Simulation summary

* trigonal SnGe₅Se₅Te (P3m1): PET-OMAD-S (machine-learned potential) volume 23 Å³/atom
* tetragonal ZrTaV₂Ge₂ (P4mm): r²SCAN volume 16 Å³/atom
* trigonal CsLiSnCl₆ (P312): PBEsol+D3(BJ) volume 30 Å³/atom
* tetragonal Mo₃HfCN₃ (P4mm): MACE-MPA-0 (machine-learned potential) volume 11 Å³/atom
* orthorhombic Ta₅V (Cmmm), (010) in-plane biaxial strain of +0.75%: HISS volume 18 Å³/atom
* orthorhombic SmNi₂P₂ (Fmmm), (001) in-plane biaxial strain of +3%: GGA-PBEsol volume 15 Å³/atom
* hexagonal CdS (P6₃mc), at 10 GPa: HSE volume 22 Å³/atom; vs expt.: CdS (F-43m) at ambient pressure: volume 24.81 Å³/atom (diffraction)
* 4H-SnS₂, (0001) in-plane biaxial strain of +3%: CHGNet 0.3.0+D3(BJ) (machine-learned potential) volume 23 Å³/atom
* cubic PdSi₂ (Fm3̄m): OFR2 volume 16 Å³/atom
* ferroelectric LiNbO₃ (R3c), at 3 GPa: GGA-PBEsol volume 10 Å³/atom; vs expt.: LiNbO3 (R3c) at ambient pressure: volume 10.55 Å³/atom (diffraction)
* tetragonal Hf₃Ir₂Cu (P4/mmm): SevenNet-l3i5 (machine-learned potential) (remark: doubtful: it relaxed to a cell whose proportions differ from the given one's by over 8%) volume 17 Å³/atom
* tetragonal TaNbAu (P4/nmm): PET-MAD-S 1.6 (machine-learned potential) volume 18 Å³/atom